GGA-PBEsol run on SnSi2CGe2 (space group I-4m2) finished: E_f = 0.41 eV/atom
PET-OMat-S (machine-learned potential) run on ZrGe₂Si₃N₈ (space group R3̄m, rhombohedral) finished: isotropic shear modulus μ (Hill approximation) = 161.6 GPa, Hill-averaged Young's modulus = 386.6 GPa, stiffness matrix element C11 = 477.0 GPa, stiffness matrix element C12 = 97.81 GPa, stiffness matrix element C13 = 89.53 GPa, stiffness matrix element C33 = 406.5 GPa
PBE+D3(BJ) run on HfSn₂S₅Se (space group Cm, monoclinic), isolated sheet, 2-layer stack finished: IP = 6.14 eV
rev-vdW-DF2 run on ScCu2N2I (space group P-6m2) finished: mean density of states in a window of roughly ±0.4 eV centred on E_F = 0.747 states/eV per atom
PET-MAD-S 1.6 (machine-learned potential) run on HfMoP (space group P-62m), (10-10) surface, 6.0 Å film finished: specific surface energy = 2.37 J m⁻²
GGA-PBEsol run on phenacite-type germanium nitride (0001) surface, 4.7 Å slab finished: conduction band minimum below the vacuum level = 5.63 eV
HSE03 run on Cd₂HgZn₂S₅ (112̄0) surface (space group R3m, rhombohedral), 4.0 Å slab finished: calculated band-gap energy = 2.87 eV
GFN1-xTB (tight binding) run on TiPtS₄ (space group P3̄m1, trigonal) (remark: doubtful: it relaxed to a cell whose proportions differ from the given one's by over 8%) finished: mean density of states in a window of roughly ±0.4 eV centred on E_F = 0.603 states/eV per atom
PBE+D3(BJ) run on Sc₂BiSbSe₄Te₂ (space group Cm, monoclinic), isolated sheet, 1 ML finished: cleaving energy = 0.55 J m⁻²
GGA-PBEsol run on HfSn (space group P213) finished: cell parameter a = 5.598 Å, crystal density = 11.25 g/cm^3, average nearest-neighbor distance ⟨d_NN⟩ = 2.909 Å, minimum atomic pair distance r_min = 2.909 Å; vs expt.: a = 5.594 Å (FeSi type (B20))
GGA-PBEsol run on SnGa₄Se₇ (space group Pc, monoclinic), neutral Sn_Se (site 6 of 7), 24 atoms per supercell finished: mean outward relaxation of the nearest neighbours around the defect = -0.236 Å, largest atomic shift in the host crystal = 0.800 Å
GGA-PBE run on palladium (001) surface (space group Fm3̄m, cubic), 17.7 Å slab finished: specific surface energy = 1.57 J m⁻²; vs expt.: Pd (fcc, Fm-3m): mean surface energy 2.1 J/m²
r²SCAN run on Cd₂ZnSeTe₂ (space group Imm2, orthorhombic) finished: E_f = -0.61 eV/atom
GGA-PBE run on vacancy-ordered double perovskite cesium hexachlorostannate finished: atomic volume = 34.6 Å³/atom; vs expt.: volume 30.77 Å³/atom (diffraction)
DFT-LDA run on molybdenum phosphide (101̄0) surface (space group P6₃/mmc, hexagonal), 11.0 Å slab finished: specific surface energy = 1.81 J m⁻²
GGA-PBEsol run on ThBi₂ (space group P4/nmm, tetragonal) finished: E_f = -0.57 eV/atom
GGA-PBE run on AgInS2 (space group R-3m), (11-20) surface, 3.8 Å film finished: average nearest-neighbor distance ⟨d_NN⟩ = 2.370 Å, vertical distance between the film's topmost and bottommost nuclei = 3.157 Å, minimum atomic pair distance r_min = 2.332 Å
PBE+D3(BJ) run on Se₅S₄ (space group P1, triclinic) (remark: doubtful) finished: atomic volume = 23.6 Å³/atom
rev-vdW-DF2 run on orthorhombic germanium monosulfide, isolated sheet, 3-layer stack finished: conduction band minimum below the vacuum level = 3.78 eV; vs expt.: GeS (Pnma): electron affinity 4.11 eV (photoemission ionisation energy minus band gap)
PET-OMat-S (machine-learned potential) run on TiPtSi (space group F-43m) finished: atomic volume = 17.1 Å³/atom
HSE06@PBE run on α-quartz SiO2 (space group P3221), (0001) surface, 12.7 Å film finished: calculated lowest direct bandgap = 5.865 eV; vs expt.: bulk SiO2 (P42/mnm): optical gap 8.75 eV (single crystal, 290 K, optical absorption threshold)
GGA-PBEsol run on rock-salt TlCl (space group Fm-3m), neutral Tl vacancy, 32-atom cell, Tl-rich (remark: doubtful) finished: formation energy = 1.75 eV
PBEsol+D3(BJ) run on Ga2TeSe, sheet (remark: doubtful) finished: conduction band minimum below the vacuum level = 3.70 eV
r²SCAN run on Na3Cl2Br (space group I4/mmm), neutral Na vacancy (next to 4 Br and 2 Cl), 30-atom cell finished: total spin magnetic moment of the cell = 1 Bohr magnetons, largest atomic spin magnetic moment = 0.153 Bohr magnetons
GGA-PBE run on Al (space group Fm-3m), Zn substituting for Al, 1 in 27 finished: mean density of states in a window of roughly ±0.4 eV centred on E_F = 0.371 states/eV per atom
GGA-PBEsol run on GaAl₂N₃ (space group P2, monoclinic), C_N (next to 2 Al and 2 Ga), sublattice concentration 1/12 (remark: doubtful: it relaxed to a cell whose proportions differ from the given one's by over 8%) finished: substitutional energy = 4.32 eV
r²SCAN run on BaCaSb₄ (space group Pm, monoclinic) finished: mean density of states in a window of roughly ±0.4 eV centred on E_F = 0.222 states/eV per atom
GGA-PBEsol run on proustite silver thioarsenite, neutral Ag_As, 28 atoms per supercell finished: mean outward relaxation of the nearest neighbours around the defect = 0.046 Å, largest atomic shift in the host crystal = 0.431 Å
HSE run on InGaAs₂ (112̄0) surface (space group P3m1, trigonal), 6.2 Å slab finished: calculated lowest direct bandgap = 1.944 eV; vs expt.: Ga0.5In0.5As (alloy, F-43m): band gap 0.72 eV (polycrystal, 300 K, direct, n = 5e16 to 2.5e18 cm-3, photoconductivity)
GGA-PBEsol run on rutile tin dioxide (001) surface (space group P4₂/mnm, tetragonal), 8.0 Å slab finished: conduction band minimum below the vacuum level = 5.87 eV; vs expt.: SnO2 (P42/mnm): electron affinity 5 eV
GGA-PBE run on pyrophanite (manganese titanate), In_Ti, sublattice concentration 1/8 finished: total spin magnetic moment of the cell = 1.001 Bohr magnetons, largest atomic spin magnetic moment = 4.304 Bohr magnetons
SevenNet-l3i5 (machine-learned potential) run on VCoSi (space group F4̄3m, cubic), neutral vanadium-on-Co antisite defect, 24-atom supercell, referenced to the pure elements finished: formation energy = 2.07 eV